Computed values

Task: estimate the r2SCAN result for the (110) face of Y4ZnAl3 in P4/mmm (d_slab = 5.0 Å).
Answer: E_vac − EF 3.07 eV

Task: estimate the AM05 result for YRhSb in F-43m (remark: doubtful: it includes the strain energy of another functional's geometry).
Answer: E_f -0.92 eV atom⁻¹

Q: What does LDA give for a (110) slab of Hf2NbGa (≈7 Å thick, Ga → Al substitution at the outermost Ga sites)?
A: The D(E) averaged from about 0.2 eV below to about 0.2 eV above EF is 1.063 states/eV per atom.

Task: estimate the vdW-DF-C09 result for substitutional lithium on the silver site (LiAg) in Zr2AgSe4 in I41/amd (on 1 of 4 sublattice sites).
Answer: D(E) averaged from about 0.4 eV below to about 0.4 eV above EF 0.457 states/eV per atom

Task: estimate the r2SCAN+rVV10 result for substitutional iron on the zirconium site (FeZr) (12-fold site) in Zr5Te4 in I4/m (on 1 of 15 sublattice sites).
Answer: substitution energy 1.35 eV

Q: What does PBEsol+SOC give for the (001) face of NdTiGe in P4/nmm (d_slab = 7.8 Å) (remark: doubtful: the run may have ended in a false, metastable or unconverged electronic or spin state)?
A: The γ_surf is 0.62 J m-2.

Task: estimate the HSE06 result for the (100) face of HfCoSi3 in Cmmm (d_slab = 3.8 Å).
Answer: D(E) averaged from about 0.2 eV below to about 0.2 eV above EF 0.586 states/eV per atom

Task: estimate the PBEsol result for a (110) slab of SrLa2 (≈8 Å thick, Sr → Ba substitution at the outermost Sr sites).
Answer: D(E) averaged from about 0.2 eV below to about 0.2 eV above EF 1.722 states/eV per atom

Q: What does MS0 give for Sc2MnS4 in Fd-3m (remark: not the ground state)?
A: The largest atomic spin magnetic moment is 4.416 Bohr magnetons.
Measurements on it find an ordered moment of 5.27 μB (cubic spinel, single crystal, for Mn, 1.38 K, single-crystal neutron diffraction refinement).

Task: estimate the r2SCAN result for a neutral carbon vacancy defect (VC) in Hf4GeC2Bi in P-6m2 (supercell size: 32 atoms).
Answer: D(E) averaged from about 0.4 eV below to about 0.4 eV above EF 0.449 states/eV per atom

Task: estimate the HSE06 result for the (101) face of Zr3RuFe2 in P4/mmm (d_slab = 12.0 Å).
Answer: theoretical energy band gap 0.00 eV

Q: What does r2SCAN+SOC give for the (001) face of NbPtGe in Pnma (d_slab = 7.5 Å)?
A: The D(E) averaged from about 0.2 eV below to about 0.2 eV above EF is 0.652 states/eV per atom.

Q: What does PBEsol give for the (110) face of MnAgZn in P4/nmm (d_slab = 5.9 Å)?
A: The γ_surf is 1.71 J m-2.

Task: estimate the LDA result for SrSc2O4 in Cmcm.
Answer: theoretical largest energy gap near the Fermi level 2.636 eV and theoretical energy separation between the highest filled and lowest empty states 2.636 eV

Task: estimate the BEEF-vdW result for Mg2Sc3Pd4 in P-3m1 (remark: doubtful: it includes the strain energy of another functional's geometry).
Answer: E_f -0.69 eV atom⁻¹

Q: What does r2SCAN+SOC give for a neutral Zr-on-Ir antisite in CaZrIr2 in P4/mmm (32-atom cell)?
A: The D(E) averaged from about 0.4 eV below to about 0.4 eV above EF is 0.468 states/eV per atom.